DFT results

Mg2PdAgGeSb [R3m, #160] | r2SCAN+rVV10 | net spin moment 0.00 μB/atom
beta′-MoO3 [P21/c] | r2SCAN+U | mean atomic volume 13.4 Å³/atom [measured: volume 13.18 Å³/atom (diffraction)]
Ba3Sc2IrO9 [Immm], (001) surface | r²SCAN | E_vac − E_VBM 3.53 eV
Ti4Ag9C3 [P-3m1, #164] | r²SCAN | formation energy with respect to competing phases 34 meV atom⁻¹ | DOS at the Fermi level 0.30 per eV per atom
In4AsP3 [P63mc], (11-20) surface | r2SCAN+rVV10 | γ_surf 0.73 J/m2
La2O2Te (lanthanum oxytelluride) [P-3m1, #164] | r²SCAN | mass per unit volume 6.41 g/cm^3 | formation energy with respect to competing phases 111 meV atom⁻¹ | cohesive energy E_c 6.35 eV per atom
Cs2BiSc5Te10 [C2/m], temperature: 300 | Boltzmann equation in PET-MAD, on a structure that the potential relaxed and DFT didn't | mean lattice thermal conductivity κ_L at 300 K (BTE, machine learning potential) 0.99 W m-1 K-1 | κ_L along the highest-κ_L direction (BTE, MLIP, 300 K) 1.56 W m-1 K-1 | κ_L along the lowest-κ direction at 300 K (MLIP, BTE) 0.47 W m-1 K-1 | max-to-min anisotropy ratio of the phonon thermal conductivity at 300 K from BTE calculations with a machine-learned force field 3.35 | mean phonon thermal conductivity κ_ph at 300 K for isotopically pure material (Boltzmann transport, machine-learned force field) 0.99 W m-1 K-1 | mean frequency-normalised phonon linewidth at 300 K from MLIP-based Boltzmann transport 2.47 %
NaSbSe2 [Fd-3m, #227] | r²SCAN | net spin moment 0.00 μB/atom
ZnW6O12 [R-3, #148] | r²SCAN | ΔH_f -1.94 eV per atom
MoB4 [R-3m] | r2SCAN+rVV10 | mean atomic volume 8.2 Å³/atom
Zn2Te3O8 [C2/c], temperature: 900, bands: hse06, carriers: electrons, doping: 19 | strained cells' stresses (r2SCAN) | AMSET input longitudinal modulus 75 GPa
(001)-oriented ordered Sn0.5Ge0.5Se surface [P21/c, #14] | r2SCAN+rVV10 | γ_surf 0.39 J/m2
ZnSnSb2 [R32] | r²SCAN | mass per unit volume 4.49 g/cm^3 | formation energy with respect to competing phases 187 meV atom⁻¹ | cohesive energy E_c 2.38 eV per atom | DOS at the Fermi level 0.03 per eV per atom [measured: ZnSnSb2 (phase not stated): density 5.67 g/cm³ (298 K, X-ray)]
Al3AsSe3 [R3m, #160] | r2SCAN+rVV10 | ΔH_f -0.84 eV per atom
LiAuGa2Te4 [I-42m, #121], temperature: 600, bands: hse06, carriers: electrons, doping: 19 | phonons at Γ and the response to a field (r2SCAN+rVV10) | ε_static as supplied to AMSET 12.9 | effective PO phonon energy ħω_PO 17 meV
Tl2O (thallous oxide) [P-3m1, #164] | r²SCAN | mean atomic volume 24.0 Å³/atom [measured: Tl2O (R-3m): volume 22.51 Å³/atom (diffraction)]